First-principles data

AgPO3 (R3, #146)
functional: DFT-PBE
volume: 44.7 Å³ per atom
lab value: AgPO3 (P21/c): volume 13.11 Å³/atom (diffraction)

Co2O3 (Pm)
functional: r2SCAN+U
largest atomic moment: 2.69 μB
magnetisation: 0.00 T
lead of parallel spins over the best other order: -156 meV per magnetic atom

PdMnF4 (Pmn2_1, #31), element: Pd
functional: PBEsol+U+V
mean U by linear response: 5.69 eV
mean V to the ligands by linear response: 1.10 eV
d share of the valence-band top by PBEsol+U+V: 50 %

Co2FeScB2 (Cmmm, #65)
functional: DFT-PBE
largest atomic moment: 1.02 μB
magnetisation: 0.23 T
size of the spin polarisation at Fermi level: 47 %
lead of parallel spins over the best other order: 8 meV per magnetic atom

VFeF4 (Cmmm, #65)
functional: r2SCAN+U
density: 4.10 g/cm³
energy above competing phases: 4 meV/atom

Sr5(BO3)3Cl (C2221)
functional: DFT-r2SCAN
volume: 14.7 Å³ per atom
lab value: volume 14.64 Å³/atom (diffraction)

FeMo2B2 (P4/mbm, #127)
functional: DFT-PBE
calculated band gap: 0.00 eV

EuIF (P4/nmm, #129)
functional: r2SCAN+rVV10
density: 6.40 g/cm³
energy above competing phases: -72 meV/atom
cohesive energy: 4.65 eV/atom

ordered Rb0.5K0.5Br (R-3m, #166)
functional: DD-r2SCANH with spin-orbit coupling
calculated band gap: 7.43 eV

Au2Ni3Ti (R3m, #160)
functional: DFT-r2SCAN
volume: 13.7 Å³ per atom

TiGdNaO4 (P4/nmm, #129)
functional: DFT-r2SCAN
largest atomic moment: 6.84 μB
magnetisation: 0.00 T
lead of parallel spins over the best other order: -2 meV per magnetic atom

Ga2La6As7 (R-3, #148), nonmagnetic calculation
functional: DFT-r2SCAN
volume: 27.7 Å³ per atom

FeTlO2 (I-4, #82)
functional: r2SCAN+U
energy of formation: -1.26 eV per atom

Cr3N2 (I4/mmm, #139)
functional: DFT-PBE
volume: 9.3 Å³ per atom

YCuSi (P63/mmc)
functional: DFT-r2SCAN
net moment: 0.00 μB per atom

Cu4B12S7 (I4_1, #80)
functional: r2SCANh
net moment: 0.00 μB per atom